Simulation summary

DFT-r2SCAN predicts that AlB2-type CaB2 has a density ρ of 2.80 g/cm3, a signed distance to the hull of all other phases (positive above) of 181 meV per atom, an E_coh of 5.03 eV/atom and a density of states at the Fermi level of 0.29 per eV per atom.
Measurements on Rb2AgNbS4 (Fddd) find a volume of 29.60 Å³/atom (diffraction). r²SCAN+rVV10 gives Rb2AgNbS4 [Fddd] a V/N of 29 Å³/atom.
DFT-HSE06 gives YGeAsO6 [P312] a net magnetic moment μ of 0.0 μB/atom.
DFT-r2SCAN predicts that Tl2S [P6_3mc] has a net magnetic moment μ of 0.0 μB/atom.